Computed values

1. Ir3S8 (space group R-3): PET-OMAD-S (machine-learned potential) (remark: without LO-TO splitting) ω_max(Γ) 424 cm-1
2. Ta5VCN5 (space group P3m1): SevenNet-0 (machine-learned potential) (remark: without LO-TO splitting) ω_max(Γ) 670 cm-1
3. monoclinic Ga2O3: PBEsol (remark: without LO-TO splitting) ω_max(Γ) 733 cm-1 [observed: highest zone-centre phonon 766.9 cm⁻¹ (monoclinic beta, single crystal, 293 K, polarized micro-Raman)]
4. Pt2Re (space group Cmcm): r²SCAN (remark: without LO-TO splitting) ω_max(Γ) 190 cm-1